Formula & Symmetry & System & Method & Remark & Result & measured \\
\hline
TiNi2 & I4/mmm & - & r2SCAN & - & atomic volume 12.2 Å3/atom & - \\
CrRbI₃ & P-1 & - & r2SCAN+rVV10 & - & atomic volume 40.0 Å3/atom & CrRbI3 (C2): volume 37.65 Å³/atom (diffraction) \\
OsGd₂O₇ & Cmcm & - & r2SCAN & or more & heaviest principal electron mass 50 m_0; maximum eigenvalue of the hole effective-mass tensor 50 m_0 & - \\
Ag3PS4 & Pmn21 & - & r2SCAN+D4 & - & net spin moment 0.00 Bohr magnetons per atom & - \\
Be₂CaAsP & P2/m & - & r2SCAN & - & calculated bandgap energy 0.87 eV & - \\
GdKF₄ & P-6 & - & r2SCAN & the magnetic order is undecided & net spin moment 1.17 Bohr magnetons per atom & - \\
TiS & P-6m2 & - & derived from r2SCAN and from the RPA on formation and cohesion (on PBE's orbitals) & - & random-phase approximation (RPA) correction to the energy of formation 0.04 eV per atom & - \\
Mg₂YbB₆ & P6/mmm & - & r2SCAN & - & net spin moment 0.02 Bohr magnetons per atom & - \\
LiSrO₆ & Pm-3 & - & PBE & - & maximum magnetic moment on an individual atom 0.32 μ_B; μ_0M_s 0.37 T; magnitude of the spin polarization at the Fermi level 100 %; energy of the lowest non-ferromagnetic order relative to the ferromagnetic state 19 meV per magnetic atom & - \\
ZrMnTlF₇ & Cmcm & - & r2SCAN+U+rVV10 & the magnetic order is undecided & net spin moment 0.00 Bohr magnetons per atom & - \\
Au₂IBr & Cmme & - & r2SCAN+rVV10 & - & net spin moment 0.00 Bohr magnetons per atom & - \\
Cu₃Cl₄ & I-42m & - & r2SCAN+rVV10 & - & atomic volume 20.3 Å3/atom & - \\
CuNiHf₂ & P2₁/m & spin polarisation off & PBE & - & formation energy from the elements -0.31 eV per atom & - \\
InBa₃S₄Cl & I4/mcm & - & PBE & - & net spin moment 0.00 Bohr magnetons per atom & - \\
Ni₃Ca₂O₆ & C2/m & - & r2SCAN+rVV10 & - & maximum magnetic moment on an individual atom 1.60 μ_B; μ_0M_s 0.00 T; energy of the lowest non-ferromagnetic order relative to the ferromagnetic state -1 meV per magnetic atom & - \\
NbAu₃Te₄ & P-3m1 & - & r2SCAN+rVV10 & - & atomic volume 25.3 Å3/atom & - \\